AlGa5Te5Se, two-dimensional structure | GGA-PBE | ionization potential 5.22 eV
trigonal niobium(IV) sulfide (NbS2) (P-3m1, No. 164), two-dimensional structure, thickness of 3 layers | PBE+D3(BJ) | density of states within about 0.2 eV of the Fermi level 0.557 states/eV per atom
hexagonal NbWS2Se2 (P-6m2, No. 187), Sb_Nb, 1 out of 4 | GFN1-xTB (tight binding) (remark: doubtful: it relaxed to a cell whose proportions differ from the given one's by over 8%) | density of states within about 0.4 eV of the Fermi level 0.293 states/eV per atom
monoclinic Y5InN6 (yttrium indium nitride) (C2/m, No. 12) | GGA-PBE | mean distance from Y to its 6 nearest neighbours 2.435 Å
Sc2InGaAl2N6 (C2) | optB88-vdW | mean electron mass 0.57 electron masses
vacancy-ordered double perovskite dicesium tin hexaiodide | r²SCAN | volume 46.2 Å³ per atom [expt.: volume = 43.67 Å³/atom (293 K, diffraction)]
rhombohedral scandium orthoaluminate (ScAlO3) (R3c, No. 161), (11-20) surface, 10.1 Å thick layer | DFT-LDA | electron affinity 3.18 eV
tetragonal Ba2WTeO8 (I-4, No. 82) | GGA-PBE | energy of mixing from BaWO4 and BaTeO4 in the I41/a structure 0.441 meV/atom
rhombohedral ordered Sc0.5Ga0.5N (R-3m, No. 166), neutral v_Sc, supercell of 28 atoms | GGA-PBE (remark: doubtful) | net spin moment of the cell 0.249 μB | largest spin moment on one atom 0.027 μB
monoclinic Pt3PdGe2Si2 (Pm, No. 6), Ga_Si (8-fold site), 1 out of 8 | r²SCAN | substitution energy -0.37 eV
hexagonal In2MnFeO6 (indium manganese iron oxide) (P-6m2, No. 187) | HSEsol (remark: not the ground state) | largest spin moment on one atom 3.951 μB
Sb2Te3, neutral Te vacancy (3-fold site) in a sheet, under -2% of biaxial strain in its plane, 45-atom cell, Sb-rich | PET-OMat-S+D3(BJ) (machine-learned potential) | defect formation energy 1.16 eV